First-principles data

Task: estimate the GGA-PBE result for Al2AuBaNi (space group #129).
Answer: atomic volume 21.3 Å^3/atom

Task: estimate the GGA-PBE result for BaCd2P2 (space group #164).
Answer: atomic volume 26.0 Å^3/atom

In the lab, Nb (Im-3m) shows a volume of 18.56 Å³/atom (diffraction).
Task: estimate the GGA-PBE result for bcc Nb.
Answer: atomic volume 18.1 Å^3/atom

Q: What does PET-OMat-S (machine-learned potential) give for GaIn2Sb3 (space group #119)?
A: The atomic volume is 34.3 Å^3/atom.